DFT results

Crystal  Symmetry  System  experiment  Theory  Remark  Result
TaSi2C3  No. 156  uniaxially strained by +2% along [0001]  -  HSEsol  -  cell volume per atom 12 Å³ per atom
Ni2P  No. 140  pressurized to 8 GPa  Ni2P (P-62m) at ambient pressure: volume = 11.17 Å³/atom (diffraction)  HSE  -  cell volume per atom 11 Å³ per atom
Zn2TiGeO6  R3  -  -  r2SCAN+rVV10  -  cell volume per atom 10 Å³ per atom
Zr3SnO8  P-43m  -  -  r²SCAN  -  lowest q = 0 optical phonon frequency ν_opt (minus sign if imaginary) 116.3 cm^-1
Al2RhNi  No. 119  -  -  GGA-PBEsol  -  lowest q = 0 optical phonon frequency ν_opt (minus sign if imaginary) 154.3 cm^-1
ordered In0.6Ga0.2Al0.2As  No. 44  lattice parameters set to In3GaAlP5 values  -  r²SCAN  -  ⟨d_NN⟩ 2.452 Å; average As-site bond length (4 nearest neighbors) 2.482 Å
ordered Cd0.25Hg0.75O  No. 6  -  -  rVV10  -  cell volume per atom 16 Å³ per atom
La2MgY  No. 225  -  -  BLYP  -  cell volume per atom 34 Å³ per atom
Si4Ge3Sn  Pm  -  -  PET-OMAD-S (machine-learned potential)  -  heat of formation 0.1 eV/atom
LuZr4  I4/m  -  -  PET-OMat-S (machine-learned potential)  -  C44 33.25 GPa; Poisson's ratio (Voigt–Reuss–Hill average) 0.347; longitudinal acoustic velocity (polycrystalline average) 3.774 km/s; transverse elastic wave velocity in the polycrystal 1.828 km/s; Θ_D (elastic) 211.8 K
ordered BeZnSe0.5S1.5  No. 8  -  -  PET-MAD-S 1.6+D3(BJ) (machine-learned potential)  -  transverse elastic wave velocity in the polycrystal 3.487 km/s; Θ_D (elastic) 446.3 K
WTiSc  No. 74  -  -  GGA-PBEsol  -  cell volume per atom 18 Å³ per atom
PbRbSbBr2Cl4  No. 5  -  -  r²SCAN  -  cell volume per atom 37 Å³ per atom
LaVO4  P2/c  on the lattice of LaTaO4  -  DD-r2SCANH  -  calculated lowest direct bandgap 4.082 eV
ordered Zn0.25Hg0.75S  No. 160  -  -  MACE-MPA-0 (machine-learned potential)  -  cell volume per atom 25 Å³ per atom
Be4SO3  No. 8  -  -  RPA@r2SCAN  doubtful: it includes the strain energy of another functional's geometry  BeO–BeS mixing energy (P63mc endmembers as reference) 295.4 meV per atom